Within r2SCAN+D3(BJ)-ATM, tetragonal KSr<sub>2</sub>Nb<sub>3</sub>O<sub>10</sub> (potassium strontium niobium oxide) [P4/mmm, tetragonal] (remark: without LO-TO splitting) is found to have a maximum zone-center phonon frequency (no LO-TO splitting) of 950 cm-1.

Within DFT-r2SCAN, tetragonal Pd<sub>5</sub>SiAs [P4/mmm, tetragonal] is found to have a mean atomic volume of 15.2 Å³/atom.

Within DFT-r2SCAN, trigonal Al<sub>2</sub>Ga<sub>3</sub>BN<sub>6</sub> [P3m1, trigonal] is found to have a calculated band gap of 3.05 eV.

orthorhombic intermetallic VMnIrNi [Pmmm, orthorhombic] (+1% [100] uniaxial strain) was studied in DFT-PBEsol (remark: doubtful), where its mean atomic volume equals 12.0 Å³/atom.

monoclinic Mn<sub>3</sub>MgSeSTe<sub>2</sub> [Pm, monoclinic] was studied in DFT-HSE06 (remark: not the ground state), where its largest single-site spin moment (m<sub>max</sub>) equals 4.536 μ_B.

triclinic PdSe<sub>2</sub>I<sub>6</sub> [P-1, triclinic] (P = 4 GPa) was studied in DD-r2SCANH, where its calculated band gap equals 0.75 eV.

cubic In<sub>4</sub>Ni<sub>4</sub>BiSb<sub>3</sub> (indium nickel bismuth antimonide) [P-43m, cubic] was studied in DFT-r2SCAN, where its mean atomic volume equals 20.5 Å³/atom.

Within mTASK, trigonal ZnBaOSe [P3m1, trigonal] (using the BaZnOTe cell parameters) is found to have a calculated band gap of 3.17 eV.

Within DFT-HSE06, Sr2AuN (strontium gold nitride) [R3m] is found to have a calculated E<sub>g</sub>^dir of 1.448 eV.

Within DFT-r2SCAN, orthorhombic intermetallic Ti<sub>2</sub>TaAu [Ama2, orthorhombic] (using the Ti<sub>2</sub>VAu cell parameters) is found to have a mean nearest-neighbour distance of 2.563 Å and an average distance from the Ta site to its 14 nearest neighbors of 2.906 Å.

MoSi2-type PdTi<sub>2</sub> [I4/mmm, tetragonal] (-0.75% [100] uniaxial strain) was studied in DFT-PBEsol, where its lowest optical phonon frequency at Γ (imaginary shown as negative) equals 157.9 cm-1.

Within DFT-PBEsol, orthorhombic Ba<sub>4</sub>SbCl<sub>5</sub> [Immm, orthorhombic] is found to have a formation enthalpy of -2.22 eV/atom.

L12 Ni<sub>3</sub>Ge was studied in DFT-r2SCAN (remark: doubtful: the average over energy may be far from the value at the Fermi level itself, and can even change the other way), where its N(E) within ~0.2 eV of E<sub>F</sub> equals 0.582 states/eV per atom.

Within DFT-r2SCAN, tetragonal intermetallic MgNb<sub>2</sub>Ir<sub>3</sub> [P4/mmm, tetragonal] is found to have a ρλ along the c-axis of 11.48 10⁻¹⁶ Ω m².

TaTiC [Cm] (on the lattice of TaVC) was studied in PBEsol+DMFT, where its calculated band gap equals 0.00 eV.

PNS [I212121] was studied in DFT-r2SCAN, where its calculated density equals 2.468 g/cm^3, its mean nearest-neighbour distance equals 1.761 Å, its a-axis lattice constant equals 4.792 Å, its b-axis lattice constant equals 5.446 Å, its unit-cell parameter c equals 7.944 Å and its average distance from the S site to its 2 nearest neighbors equals 2.097 Å.

Within DFT-HSE06, tetragonal AuGaS<sub>2</sub> (gold gallium sulfide) [I-42d, tetragonal] is found to have a lowest optical phonon frequency at Γ (imaginary shown as negative) of -32.61 cm-1.

Within DFT-PBEsol, BCT-ZnO is found to have a lowest optical phonon frequency at Γ (imaginary shown as negative) of 48.06 cm-1.

W2RuN [P-6m2] was studied in BLYP, where its formation enthalpy equals -0.14 eV/atom.

orthorhombic HgAs<sub>2</sub> (mercury arsenide) [Pna2<sub>1</sub>, orthorhombic] was studied in DFT-PBEsol, where its compression modulus equals 49 GPa.

cubic intermetallic NbVW<sub>2</sub> [Fm-3m, cubic] was studied in DFT (LDA), where its compression modulus equals 266 GPa.

tetragonal intermetallic VTaAl<sub>6</sub> [P4/mmm, tetragonal] was studied in vdW-DF-C09 (remark: doubtful: it includes the strain energy of another functional's geometry), where its formation enthalpy equals -0.28 eV/atom.

Within DFT-r2SCAN, CsBa2TaO5 [Immm] (on the lattice of RbBa2TaO5) is found to have a mean nearest-neighbour distance of 2.276 Å and an average distance from the Cs site to its 10 nearest neighbors of 3.179 Å.

tetragonal Ba<sub>2</sub>HfSe<sub>4</sub> (barium hafnium selenide) [I4/mmm, tetragonal] was studied in DFT-HSE06, where its calculated band gap equals 1.16 eV.

Within DFT-PBEsol, orthorhombic intermetallic RhPt<sub>2</sub>Zn [Cmmm, orthorhombic] (remark: without LO-TO splitting) is found to have a maximum zone-center phonon frequency (no LO-TO splitting) of 232 cm-1.

Within PET-OMAD-S (machine-learned potential), TaAl3 [Pm-3m] is found to have a longitudinal wave speed c<sub>L</sub> in a polycrystal of 5.032 km s⁻¹, a polycrystalline transverse sound velocity of 2.435 km s⁻¹ and a Debye temperature (elastic) of 325.9 K.

tetragonal ordered HgGe<sub>0.5</sub>Si<sub>0.5</sub>As<sub>2</sub> [I-4, tetragonal] (+2% [001] uniaxial strain) was studied in DFT-r2SCAN, where its a-axis lattice constant equals 5.900 Å, its unit-cell parameter c equals 11.44 Å, its calculated density equals 6.686 g/cm^3, its mean nearest-neighbour distance equals 2.458 Å, its minimum first-shell distance around Ge equals 2.462 Å and its longest Ge–neighbour distance in the first coordination sphere equals 2.462 Å.

cubic intermetallic ZrIrCoAl [F-43m, cubic] (-1.2% (001) biaxial strain) was studied in PBEsol+DMFT, where its calculated band gap equals 0.00 eV.

Within DFT-HSE06, A15 Nb<sub>3</sub>Ge [Pm-3n, cubic] (-0.75% [110] uniaxial strain) is found to have a calculated band gap of 0.00 eV. When unstrained Nb3Ge (Pm-3n) is measured, the band gap is 0 eV (a metal, no gap).

monoclinic ordered Ag<sub>2</sub>Si<sub>0.5</sub>Ge<sub>0.5</sub>SeS<sub>2</sub> [Cm, monoclinic] was studied in DFT-HSE06, where its calculated band gap equals 0.99 eV.

tetragonal ordered Ta<sub>0.5</sub>Nb<sub>1.5</sub>Se [P4mm, tetragonal] (+1.5% (001) biaxial strain) was studied in vdW-DF3-opt2, where its calculated band gap equals 0.00 eV.

ZrSi2 [Cmcm] (-2% biaxial strain in the (001) plane) was studied in r2SCAN+rVV10, where its N(E) within ~0.2 eV of E<sub>F</sub> equals 0.186 states/eV per atom, its energy relative to the unstrained structure equals 11.21 meV per atom and its mean in-plane stress (negative in compression) equals -5.608 GPa.